DFT results

crystal  symmetry  system  functional  result  measured
Pt5Au  P4/mmm  biaxial ε_∥ = -2.4%, (001) plane  HSE06  lowest optical-branch frequency at the BZ center (negative for an imaginary mode) 32.60 cm^-1  -
Zr6C5  C2/m  -  MACE-MPA-0 (machine-learned potential)  lowest optical-branch frequency at the BZ center (negative for an imaginary mode) 170.9 cm^-1  -
CdI2-type SnSe2  -  -  r2SCAN+D3(BJ)  lowest optical-branch frequency at the BZ center (negative for an imaginary mode) 123.0 cm^-1; mean κ_lat (T = 300 K) 6.843 W m-1 K-1; κ_lat ⊥ c at 300 K 9.483 W m-1 K-1; κ_L along the c axis at 300 K 1.563 W m-1 K-1; isotropic average of the lattice thermal conductivity tensor at 300 K in the absence of isotopic disorder 6.969 W m-1 K-1  thermal conductivity = 6.9 W/(m K) (single crystal, in the basal plane, 300 K, laser flash), thermal conductivity = 0.9 W/(m K) (single crystal, along c, 300 K, laser flash)
RbK4AuBi2  R-3m  -  MACE-MPA-0+D3(BJ) (machine-learned potential)  lowest optical-branch frequency at the BZ center (negative for an imaginary mode) 29.64 cm^-1  -